orthorhombic Co$_6$WTa in Pmm2, orthorhombic by EAM (force field) (remark: without LO-TO splitting) => highest phonon wavenumber at q = 0 (without LO–TO splitting) 307 cm⁻¹
alpha-strontium metasilicate, uniaxial strain ∥ [010]: +2.4% by r2SCAN meta-GGA => maximum first-shell bond length around strontium 2.785 Å, average Poisson strain -0.641 %
trigonal Zn$_2$AgSc$_3$ in P$\bar{3}$m1, trigonal by DFT-LDA => density of states within about 0.2 eV of the Fermi energy 0.971 states/eV per atom
monoclinic Ta$_2$Se$_3$ in P2$_1$/m, monoclinic, -1.5% biaxial strain parallel to (100) by PET-OMAD-S (machine-learned potential) => average volume per atom 19.0 Å³ per atom
trigonal CrRbSe$_2$O$_8$ in P$\bar{3}$, trigonal, at the lattice parameters of RbCrS$_2$O$_8$ by HSE06 hybrid DFT => calculated bandgap 4.99 eV
WSi in P213, +4.5% uniaxial strain along [111], other dimensions held by HSE06 hybrid DFT => calculated bandgap 0.00 eV
rhombohedral perovskite NiLaO$_3$, +3% biaxial strain parallel to (0001) by r2SCAN+SOC => density of states within about 0.2 eV of the Fermi energy 0.337 states/eV per atom, total energy per atom referenced to zero strain 19.38 meV/atom, average in-plane stress (σ$_{xx}$ + σ$_{yy}$)/2 (tensile > 0) 9.041 GPa
tetragonal NiAu$_5$As in P4/mmm, tetragonal by BEEF-vdW => average volume per atom 18.8 Å³ per atom
ErAgTe2 in P-421m by DFT (PBEsol) => crystal density 7.787 g/cm3, mean distance to the closest neighbouring atom 2.872 Å, shortest Ag–X distance (X in the first shell) 2.839 Å, maximum first-shell bond length around silver 2.839 Å; vs lab value: density = 7.6 g/cm³ (tetragonal, AgGdTe2 type, single crystal, X-ray)
orthorhombic Sc$_3$Ga$_2$InN$_6$ in Amm2, orthorhombic, ε$_{biax}$ = +2% in the (001) plane, all other strains zero by PET-MAD-S 1.6 (machine-learned potential) => total energy per atom referenced to zero strain 10.92 meV/atom, average in-plane stress (σ$_{xx}$ + σ$_{yy}$)/2 (tensile > 0) 6.522 GPa
CrIrZn4 in C2/m by DFT (PBEsol) (remark: not the ground state) => crystal density 10.42 g/cm3, mean distance to the closest neighbouring atom 2.482 Å, cell length a 8.945 Å, cell parameter along the b axis 4.196 Å, unit cell dimension c 5.335 Å, lattice parameter β (conventional cell) 126.4 deg
tetragonal BeNaSb in P4/nmm, tetragonal, at the lattice parameters of NaBeAs by PBE0 => calculated min. direct gap 1.987 eV
rhombohedral Sn$_2$STe in R$\bar{3}$m, rhombohedral by DFT-LDA => calculated bandgap 0.00 eV
rhombohedral Sn$_2$MgAs$_2$ in R$\bar{3}$m, rhombohedral by r2SCAN meta-GGA => average volume per atom 24.1 Å³ per atom
cubic AuSc in Pm$\bar{3}$m, cubic by DFT-LDA => average volume per atom 18.2 Å³ per atom; vs lab value: volume = 19.14 Å³/atom (diffraction)
tetragonal Ni$_3$Pt$_5$ in P4/mmm, tetragonal, nonmagnetic calculation by vdW-DF2 => density of states within about 0.4 eV of the Fermi energy 1.685 states/eV per atom
TaSe2 in Fmm2 by optB88-vdW => density of states within about 0.2 eV of the Fermi energy 0.847 states/eV per atom, average v$_F$ 2.479 10⁵ m/s
monoclinic ZnSi$_2$O$_5$ in C2/c, monoclinic by MACE-MPA-0 (machine-learned potential) => bulk elastic modulus 190 GPa
ferberite (iron(II) tungstate), ε$_{biax}$ = +2.25% in the (001) plane, all other strains zero by DFT (PBEsol) => reflectance at 589 nm 25.88 %, index of refraction at 589 nm 3.011, k (589 nm) 0.402, index of refraction at 193 nm 1.653, k (193 nm) 1.337; vs lab value: unstrained FeWO4 (ferberite, P2/c): refractive index = 2.4 (at 671 nm)
Fe5Co2Pd in R3m by HISS => calculated bandgap 0.00 eV
Sn2C7Si in Cm by r2SCAN meta-GGA => average volume per atom 10.3 Å³ per atom
tetragonal Ni$_3$PtZr$_2$Si$_4$ in P$\bar{4}$m2, tetragonal by DFT (PBEsol) => elastic stiffness constant C$_{33}$ 277.4 GPa, elastic stiffness constant C$_{44}$ 94.09 GPa, ν$_H$ 0.327, longitudinal sound speed in the polycrystalline material 6.066 km/s, shear sound speed (polycrystalline) 3.075 km/s, Debye temperature (elastic) 426.2 K
Hf2VAl in P4/mmm by DFT-LDA => density of states within about 0.2 eV of the Fermi energy 1.241 states/eV per atom, average v$_F$ 2.557 10⁵ m/s, electron spin polarization in an energy window around E$_F$ -15.31 %, largest local magnetic moment (spin contribution) 0.338 Bohr magnetons
triclinic ScSeS in P$\bar{1}$, triclinic by DFT (PBEsol) (remark: without LO-TO splitting) => highest phonon wavenumber at q = 0 (without LO–TO splitting) 322 cm⁻¹
orthorhombic SnSiO$_4$ in Cmmm, orthorhombic by HSE06 hybrid DFT => calculated bandgap 4.02 eV
BaCaTi2O6 in Amm2 by DFT-LDA (remark: doubtful: it includes the strain energy of another functional's geometry) => ΔE$_f$ -3.50 eV atom⁻¹
Y2Li2In in P4/mbm by r2SCAN-L (remark: doubtful: it includes the strain energy of another functional's geometry) => ΔE$_f$ -0.15 eV atom⁻¹
Pd4NiAuIn6 in I4/mmm by SevenNet-0 (machine-learned potential) (remark: without LO-TO splitting) => highest phonon wavenumber at q = 0 (without LO–TO splitting) 152 cm⁻¹
orthorhombic Pt$_4$SiGe$_3$ in Pmm2, orthorhombic by DFT (PBEsol) => average volume per atom 19.6 Å³ per atom
CdPb4S5 in I4/mmm by MACE-MPA-0 (machine-learned potential) => elastic stiffness constant C$_{44}$ 10.61 GPa, ν$_H$ 0.282, longitudinal sound speed in the polycrystalline material 3.106 km/s, shear sound speed (polycrystalline) 1.711 km/s, Debye temperature (elastic) 191.0 K
hexagonal plutonium trifluoride in P6$_3$/mmc, hexagonal, uniaxial strain ∥ [11$\bar{2}$0]: +0.8% by DFT (PBEsol) => average Poisson strain -0.261 %
AuGaTeSe in P4mm by DFT (PBEsol) => calculated bandgap 0.00 eV